At the PBEsol level, MoV₃C₄ in Pmm2 shows a density of states within about 0.2 eV of the Fermi level of 0.753 states/eV per atom, a shear modulus (Hill average) of 53.00 GPa, a Young's modulus (Hill average) of 147.5 GPa, a Poisson's ratio (Hill average) of 0.392, a longitudinal speed of sound in a polycrystal of 7.447 km/s and a transverse speed of sound in a polycrystal of 3.143 km/s.
At the rVV10 level, Tl2Pb2S3 in C2/m (-2% biaxial strain in the (001) plane) shows a lowest optical phonon at the zone centre (negative if imaginary) of 36.07 cm⁻¹.
At the HSEsol level, LaIrZn in P-6m2 (+2.4% uniaxial strain along [1-100], other dimensions held) shows a density of states within about 0.2 eV of the Fermi level of 0.405 states/eV per atom, a mean Fermi velocity of 5.060 10⁵ m/s, an energy relative to the unstrained cell of 5.198 meV/atom and a uniaxial stress, positive in tension of 3.050 GPa.
At the WC level, cubic cadmium monosulfide in F4̄3m (+0.5% biaxial strain in the (110) plane) shows an energy relative to the unstrained cell of 0.285 meV/atom and a mean in-plane stress, positive in tension of 0.454 GPa.
According to LDA, YSbO₄ in P2₁/c (remark: doubtful: it includes the strain energy of another functional's geometry) has an energy of formation of -2.73 eV/atom.
According to PBEsol, Ir₃Ga in P4/mmm has a bulk modulus of 298 GPa.
At the HSE06 level, CaZr₂TeO₈ in Cmmm (-3% biaxial strain in the (001) plane) (remark: without LO-TO splitting) shows a top optical phonon of 869 cm-1.
According to PET-OMat-S (machine-learned potential), HfFeIrIn in F-43m has a bulk modulus of 168 GPa.
At the HSE06 level, PbLaAgSeTe₂ in Cmcm shows a calculated smallest direct gap of 1.765 eV.
In the lab, HgO (Imm2) shows a volume of 16.13 Å³/atom (diffraction). According to LDA, rock salt mercury monoxide has a volume of 13.7 Å³/atom.
According to PBEsol, Cs₂SrSnCl₆ in Fm3̄m has a volume of 34.7 Å³/atom.
At the PBEsol level, HIrS₂ in P3m1 shows a hole mass (harmonic mean over directions) of 0.770 m_e, a shear modulus (Hill average) of 23.63 GPa, a Young's modulus (Hill average) of 61.15 GPa, an elastic constant C11 of 208.8 GPa and an elastic constant C12 of 70.92 GPa.
At the PET-OMat-S (machine-learned potential) level, HfVC in Pmn2₁ shows an energy of formation of -0.51 eV/atom.
According to LDA, Mn3Pb in Cmcm has a calculated band gap of 0.00 eV.
According to DD-r2SCANH, MgZn₃S₃Te in Amm2 has a calculated band gap of 2.69 eV.
At the rigid-ion Morse (force field) level, BaSr3O4 in Pm-3m (-1% biaxial strain in the (001) plane) shows an energy relative to the unstrained cell of 2.053 meV/atom and a mean in-plane stress, positive in tension of -1.874 GPa.
According to PET-OMat-S (machine-learned potential), Rb2CdO2 in I4/mmm has a volume of 25.9 Å³/atom.
According to r2SCAN+D3(BJ)-ATM, Cd3Zn3S2Se4 in P3m1 has a calculated smallest direct gap of 1.307 eV.
According to MACE-MPA-0 (machine-learned potential), Ni₆Ge₂Si in P6̄ has a volume of 11.6 Å³/atom.
Experiment gives unstrained Bi2Se3 (tetradymite, R-3m) a band gap of 0.27 eV (298 K). According to LDA (VWN), rhombohedral Bi2Se3 in R-3m (-3% uniaxial strain along [0001]) (remark: doubtful: the gap is so narrow that the bands may be crossed or inverted) has a calculated smallest direct gap of 0.066 eV.
At the r2SCAN level, NiRhCu₈ in P2/m shows a density of states within about 0.4 eV of the Fermi level of 0.530 states/eV per atom, a shear modulus (Hill average) of 64.74 GPa, a Young's modulus (Hill average) of 173.4 GPa, a highest zone-centre vibration of the computed cell of 267.4 cm⁻¹, an energy of mixing from NiCu4 and RhCu4 in the R-3m structure of -7.736 meV/atom and a Poisson's ratio (Hill average) of 0.339.
Experiment gives AlAs (sphalerite, F-43m) a band gap of 2.23 eV (298 K). According to r2SCAN+D3(BJ), NaCl-type aluminium arsenide has a calculated band gap of 0.00 eV.
According to PET-OMAD-S (machine-learned potential), BeZnTe₂ in Cm has a volume of 24.9 Å³/atom.
According to optPBE-vdW, TaGa in P2₁/m has a calculated band gap of 0.00 eV.